Formula; Space group; System; Method; Result; expt.
PdAu; -; (11-20) slab, t_film ≈ 8 Å, surface ∥ parent {110}_cubic; PBEsol; "a-axis lattice constant 4.851 Å; cell length b 4.885 Å; average nearest-neighbor distance 2.743 Å; thickness t measured between outermost atomic centres 6.986 Å"; -
BiSbS3; R3m; sheet, 3 layers; HSE06@PBE; calculated energy gap 0.96 eV; -
cubic perovskite barium titanate; -; -; PBE; volume per atom 13.1 Å³ per atom; volume 12.87 Å³/atom (diffraction)
LaFe2Ge2; I4/mmm; (1 0 1) slab, 3.8 Å thick layer; PET-OMat-S (machine-learned potential); surface energy σ 1.30 J m-2; -